DFT results

## NbO-type tungsten mononitride
r2SCAN meta-GGA results
shear modulus: 245 GPa
Young's modulus: 603 GPa
experimental value: WN (phase not stated): Young's modulus = 390 GPa (single crystal)

## Mg7Sc5Ti6S24 in P-3m1, double counting: fixed, bands: r2scan, kelvin: 600
r2SCAN+DMFT at 600 K with a fixed double counting, paramagnetic results
paramagnet's gap by DMFT: 0.0 eV
paramagnet's largest lasting local moment along one axis by DMFT: 0.56 μB
largest instantaneous local moment along one axis by DMFT: 1.47 μB

## IrCuSi$_2$ in P2$_1$/m
r2SCAN meta-GGA results
volume: 14 Å³ per atom

## PdO2 in Pbcn
r2SCAN meta-GGA results
net moment: 0.0 μB per atom

## BiSbS$_3$ in R3m
r2SCAN+rVV10 results
bulk modulus: 36 GPa

## GaV2O4 in I41/amd
r2SCAN+U results
bulk modulus: 207 GPa

## InGa$_3$N$_4$ in Pmc2$_1$
HSE06 hybrid DFT results
calculated least direct gap: 2.25 eV
experimental value: InGa3N4 (alloy, P63mc): band gap = 2.55 eV (film, 105 nm, 295 K, optical transmission)

## LaGaTe$_3$ in P$\bar{1}$
r2SCAN+rVV10 results
volume: 32 Å³ per atom